At the DFT-HSE06 level, Al1 O6 Ru1 Sr2 [Fm-3m] (under biaxial strain of +2% in the (001) plane) (remark: not the ground state) shows a V/N of 12 Å3/atom.
According to DFT (LDA), Cr2Ga2SeS5 [Cm] (spins ferromagnetic) has a largest local spin magnetic moment μ_spin of 2.654 μ_B.
According to DFT-PBEsol, Cr2 Ni1 O6 Sc1 [R3] (-3.6% [11-20] uniaxial strain, lateral dimensions fixed) has a calculated energy band gap of 0.0 eV.
At the DFT-HSE06 level, Cd1 Pb1 Se2 [P4/mmm] (keeping the PbHgSe2 lattice) shows a D(E) averaged from about 0.2 eV below to about 0.2 eV above EF of 0.289 states/eV per atom.
At the DFT-r2SCAN level, Mg2ScPd9 [R-3m] (at 16 GPa) shows a V/N of 16 Å3/atom.
According to DFT-r2SCAN, D019 Ti3Al (under biaxial strain of +0.5% in the (11-20) plane) has a unit-cell parameter a of 5.762 Å, a lattice constant c of 4.654 Å, a mass density of 4.253 g/cc, a mean nearest-neighbour (NN) spacing of 2.811 Å, a shortest Ti nearest-neighbour distance of 2.803 Å and a longest Ti bond length in the first coordination shell of 2.956 Å. Experimentally, unstrained Ti3Al (P63/mmc) has a = 5.765, c = 4.625 Å and a density of 4.2 g/cm³.
According to r2SCAN+D3(BJ), Hf2 Se10 Sn2 Zr1 [P-3m1] (under biaxial strain of +2% in the (0001) plane) has a V/N of 26 Å3/atom.
According to DFT-r2SCAN, Ga3 Mg1 Ru4 [R-3m] (remark: doubtful) has an E_f of -0.2 eV per atom.
According to HSE06+D3(BJ), C42H24N16Se2 [P-1] has a V/N of 11 Å3/atom.
According to DFT-PBEsol, Al1 As1 In4 N4 [R3m] has a V/N of 16 Å3/atom.
According to r2SCAN+D4, ordered Mg0.5Cd0.25Zn0.25O [P3m1] (remark: doubtful) has an average high-frequency dielectric constant of 3.765 and a n_avg (long-wavelength limit, mean over directions) of 1.940.
At the DFT-PBEsol level, Ni4 V3 [I4/mmm] shows an E_f of -0.2 eV per atom.